AlRu₂Nb (Fm3̄m), uniaxial strain ∥ [001]: +1.6%, transverse dimensions constant / DFT-HSE06 (remark: doubtful) / calculated electronic band gap: 0.3 eV
Sn₂Si₃Ge₅ (R3m), [0001], [11̄00] shear strain component = +1.5% / r²SCANh / calculated electronic band gap: 0.5 eV
MgRhZn (Amm2), +3% biaxial strain in the (100) plane, other dimensions held / rev-vdW-DF2 / calculated electronic band gap: 0.0 eV
Zn₃HfAg₂ (P4/mmm) / DFT-r2SCAN / calculated electronic band gap: 0.0 eV
silicon(IV) oxide (Ibam), P = 6 GPa / DFT (LDA) / calculated electronic band gap: 4.9 eV; vs experiment: SiO2 (phase not stated) at ambient pressure: band gap 9.0 eV (300 K)
TiMgN₂ (R3̄m) / TM / calculated electronic band gap: 0.4 eV
Cd8S6SeTe (R3m) / HSEsol / calculated electronic band gap: 0.4 eV
CsMgBr3 (P63/mmc), on the lattice of CsMgI3 / DFT-r2SCAN / calculated electronic band gap: 4.4 eV
Tl₂MgCaI₆ (Pm) / DFT-HSE06 / calculated electronic band gap: 3.5 eV
Bi₂Be₂LiK (P3̄m1) / DFT-r2SCAN (remark: doubtful: two programs disagree under PBEsol) / calculated electronic band gap: 0.7 eV
Al₃As₂Sb (P3m1) / DFT-HSE06 / calculated electronic band gap: 1.4 eV
Rh₂Ti (Cmmm) / GAM / calculated electronic band gap: 0.0 eV
HfSeTe (P3m1), +3.6% uniaxial strain along [11-20], other dimensions held / HSE06+D3(BJ) / calculated electronic band gap: 0.0 eV
TiWPtAl3 (Amm2), -3% uniaxial strain along [010], other dimensions held / HISS / calculated electronic band gap: 0.0 eV
HgCd3S3Te (R3m) / DFT (LDA) / calculated electronic band gap: 0.0 eV
GaSc (P2₁/m) / DFT-HSE06 / calculated electronic band gap: 0.0 eV
In4HgSeTe2 (P2/m), at 4 GPa / HSEsol / calculated electronic band gap: 0.0 eV
B4CO4 (I-4), at 2.5 GPa / DFT-HSE06 / calculated electronic band gap: 7.0 eV
Zn₆S₃Se₂Te (P3m1), +1.5% isotropic strain within the (0001) plane / DFT (LDA) / calculated electronic band gap: 0.3 eV
MgGe₃S₂Se₂ (R3̄m) / DFT-r2SCAN / calculated electronic band gap: 0.6 eV
3R-niobium(IV) selenide, under uniaxial strain of -0.5% in the [112̄0] direction / DFT (LDA) / calculated electronic band gap: 0.0 eV; vs experiment: unstrained NbSe2 (trigonal prismatic polymorph): band gap 0 eV (a metal, no gap)
Ba₂CN₂Cl₂ (C2/m), in the Sr₂CN₂Cl₂ lattice / DFT-PBEsol / calculated electronic band gap: 4.1 eV
SnSc₃O (Pm3̄m), in the La₃SnO lattice / HLE17 / calculated electronic band gap: 0.0 eV
SrSnTeO6 (P312) / B3LYP / calculated electronic band gap: 4.8 eV
InPb₃O (Pm3̄m) / WC / calculated electronic band gap: 0.0 eV
Pt₅ZnP (P4/mmm) / vdW-DF-C09 / calculated electronic band gap: 0.0 eV
CuSr₂LiO₄ (P4/mmm) / DFT-r2SCAN / calculated electronic band gap: 0.5 eV
Al₃GaP₃N (Pmm2) / DFT-r2SCAN / calculated electronic band gap: 1.3 eV
SiGe (P2₁) / N12-SX / calculated electronic band gap: 1.4 eV; vs experiment: Si0.5Ge0.5 (alloy, amorphous): optical gap 1.43 eV (film, hydrogenated a-Si,Ge:H, about 50 at.% Ge, magnetron sputtered, Tauc plot)
Hg₂SiSe₃S (P1) / DFT-HSE06 / calculated electronic band gap: 1.7 eV
GaInP₂ (Cm) / GW (G0W0 from r²SCAN) / calculated electronic band gap: 1.9 eV; vs experiment: GaInP2 (phase not stated): band gap 1.86 eV (lattice-matched to GaAs; varies with ordering)
B3 aluminum monophosphide, -1.6% isotropic strain within the (111) plane / TPSS / calculated electronic band gap: 1.5 eV; vs experiment: unstrained AlP (F-43m): band gap 2.45 eV (300 K, indirect absorption edge)